r2SCAN gives Ta2GaAl [#194] (non-spin-polarized) a cell volume per atom of 17.9 Å^3/atom.

r2SCAN+rVV10 gives LiGeSbSe3 [#156] a cell volume per atom of 22.8 Å^3/atom.

r2SCAN+rVV10 gives NiAgBi2 [#164] a cell volume per atom of 22.1 Å^3/atom.

r2SCAN gives Mg8Hg3PdS12 [P1] a cell volume per atom of 23.3 Å^3/atom.

r2SCAN+U gives Li4Co3Ti3O7(TeO6)(TeO3) [Cm] a cell volume per atom of 10.9 Å^3/atom.

r2SCAN+rVV10 gives Sc2ZrN3 [#10] a cell volume per atom of 11.5 Å^3/atom.

r2SCANh gives LiAg7Rh8S16 [#8] a cell volume per atom of 19.2 Å^3/atom.

r2SCAN+rVV10 gives LiSnSbSe3 [#156] a cell volume per atom of 24.4 Å^3/atom.

r2SCAN+rVV10 gives La3Sb2Te [#71] a cell volume per atom of 34.4 Å^3/atom.

r2SCAN predicts that Bi4Mn3ScO12 [#5] has a cell volume per atom of 12.7 Å^3/atom.

r2SCAN gives HfTi2 [#63] (non-spin-polarized) a cell volume per atom of 19.0 Å^3/atom.

r2SCAN+rVV10 predicts that InGaN2 [#33] has a cell volume per atom of 13.2 Å^3/atom.

Measurements on TaPt3 (Pmmn) find a volume of 15.39 Å³/atom (diffraction). r2SCAN gives TaPt3 [#194] a cell volume per atom of 15.6 Å^3/atom.

r2SCAN+rVV10 predicts that Au2GeTe2Se [Cmc21] has a cell volume per atom of 28.1 Å^3/atom.

HSE06 predicts that Li16Fe8GaB7O32 [#5] has a cell volume per atom of 9.6 Å^3/atom.

r2SCAN+U predicts that Cu5O2(AsO4)2 [#2] has a cell volume per atom of 11.6 Å^3/atom.

r2SCAN predicts that Ca7Ru16VO48 [#162] has a cell volume per atom of 12.3 Å^3/atom.

r2SCAN predicts that Hf4Zr3C4N4 [#12] (non-spin-polarized) has a cell volume per atom of 12.9 Å^3/atom.

r2SCAN gives ErBi3O6 [#148] a cell volume per atom of 17.0 Å^3/atom.

Experiment gives Ti3O5 (Cmcm) a volume of 10.77 Å³/atom (diffraction). r2SCAN+U gives α-Ti3O5 a cell volume per atom of 11.7 Å^3/atom.

r2SCAN predicts that BaTi2Ir2 [#139] has a cell volume per atom of 21.3 Å^3/atom.

r2SCAN gives stannite Cu2HgGeTe4 a cell volume per atom of 28.7 Å^3/atom.

r2SCAN predicts that V4Ge2C [#55] has a cell volume per atom of 12.8 Å^3/atom.

r2SCAN gives ScWN3 [#9] (non-spin-polarized) a cell volume per atom of 11.6 Å^3/atom.